When rhombohedral Zn$_{5}$S$_{2}$Se$_{2}$Te (R3m, No. 160) (-1.5% biaxial strain in the (10-10) plane) is calculated with HSE06, the calculated minimum vertical band gap is 1.230 eV, the strain energy is 3.790 meV per atom and the mean in-plane normal stress in the tension-positive convention is -1.784 GPa.

We ran PBEsol on tetragonal cadmium thioindate (CdIn$_{2}$S$_{4}$) (I$\bar{4}$, No. 82) and found that its volume per atom is 25.2 Å³/atom. Experiment gives CdIn2S4 (Fd-3m) a volume of 22.48 Å³/atom (diffraction).

When cubic AlAu$_{2}$Ti (Fm$\bar{3}$m, No. 225) is calculated with PBEsol, the volume per atom is 16.2 Å³/atom.

When monoclinic Cs$_{8}$AsPI$_{2}$ (C2/m, No. 12) is calculated with r²SCAN, the volume per atom is 58.0 Å³/atom.

We ran r²SCAN+SOC on cubic SnMnF$_{6}$ (Fm$\bar{3}$m, No. 225) (remark: not the ground state; doubtful) and found that its m$_{h}$* (harmonic average over directions) is 2.061 m0.

We ran SevenNet-l3i5 (machine-learned potential) on trigonal Ni$_{2}$YMgP$_{2}$ (P$\bar{3}$m1, No. 164) and found that its softest optical mode frequency at q = 0 (negative if unstable) is 108.2 cm⁻¹.

When tetragonal Mg$_{4}$K$_{2}$Cs$_{2}$SbAs$_{3}$ (I4mm, No. 107) (+0.75% biaxial strain in the (001) plane) is calculated with r²SCAN (remark: without LO-TO splitting), the highest Γ-point phonon frequency is 309 cm⁻¹.

We ran HSE06 on TaPTe (C2/m) and found that its volume per atom is 19.4 Å³/atom.

When tetragonal SnMg$_{2}$SiN$_{4}$ (I$\bar{4}$2m, No. 121) (-3% uniaxial strain along [100]) is calculated with r²SCAN, the softest optical mode frequency at q = 0 (negative if unstable) is 206.3 cm⁻¹, the ε$_{∞}$ (isotropic average) is 4.922 and the n$_{∞}$ (orientational average) is 2.219.

When triclinic SrBO$_{3}$ (P1, No. 1) is calculated with PBEsol, the G$_{H}$ is 26.93 GPa, the VRH Young's modulus is 69.65 GPa, the ν (Hill average) is 0.293, the v$_{L}$ (polycrystal) is 5.055 km/s and the polycrystalline shear wave velocity is 2.734 km/s.

When hexagonal AlZnMg (P$\bar{6}$2m, No. 189) is calculated with HSE06, the calculated band gap is 0.00 eV.

When monoclinic trilead tetraoxide (Pb$_{3}$O$_{4}$) (P2$_{1}$/c, No. 14) is calculated with r²SCAN+rVV10, the softest optical mode frequency at q = 0 (negative if unstable) is 48.00 cm⁻¹.

When trigonal platinum monoboride (PtB) (P$\bar{3}$m1, No. 164) is calculated with r²SCAN, the C$_{33}$ is 437.2 GPa, the C$_{44}$ is 73.59 GPa, the ν (Hill average) is 0.343, the v$_{L}$ (polycrystal) is 4.605 km/s, the polycrystalline shear wave velocity is 2.252 km/s and the Debye characteristic temperature from elastic data is 332.3 K.

When tetragonal AlMgZr$_{8}$ (P4/m, No. 83) is calculated with TM, the volume per atom is 21.9 Å³/atom.

When cubic AlRuSr$_{2}$O$_{6}$ (Fm$\bar{3}$m, No. 225) (+0.5% biaxial strain in the (001) plane) is calculated with HSE12s (remark: not the ground state; without LO-TO splitting), the highest Γ-point phonon frequency is 860 cm⁻¹.

When delafossite CuScO$_{2}$ (R$\bar{3}$m, No. 166) is calculated with optB88-vdW, the volume per atom is 13.0 Å³/atom. When it is measured, the volume is 12.75 Å³/atom (diffraction).

We ran r²SCAN on NbIrPb (F-43m) and found that its volume per atom is 20.8 Å³/atom.

We ran r²SCAN+rVV10 on trigonal HfZrS$_{3}$Se (P3m1, No. 156) and found that its electron effective mass m* is 0.69 m0.

We ran PBEsol on tetragonal CuRh$_{2}$Sc (P4/mmm, No. 123) and found that its bulk modulus B$_{0}$ is 182 GPa.

When ScNiSi (P-62m) is calculated with PBEsol (remark: without LO-TO splitting), the highest Γ-point phonon frequency is 352 cm⁻¹.

We ran r²SCAN+rVV10 on tetragonal Au$_{3}$Sb (I4/mmm, No. 139) and found that its volume per atom is 19.1 Å³/atom.

When monoclinic SnSi$_{4}$C$_{3}$Ge$_{2}$ (Cm, No. 8) is calculated with r²SCAN, the lattice parameter a is 11.27 Å, the cell parameter along the b axis is 3.467 Å, the c lattice constant is 8.665 Å, the D$_{calc}$ is 4.571 g/cc, the average nearest-neighbor distance is 2.016 Å and the conventional-cell β is 117.8 degrees.

When tetragonal Na$_{2}$KRbS$_{2}$ (P4mm, No. 99) is calculated with DSH, the calculated band gap is 4.71 eV.

When α-ditantalum carbide (+3.6% shear strain between [11-20] and [1-100]) is calculated with r²SCAN, the mean density of states in a window of roughly ±0.2 eV centred on E$_{F}$ is 0.229 states/eV per atom, the strain energy is 9.231 meV per atom and the τ$_{shear}$ is 5.904 GPa.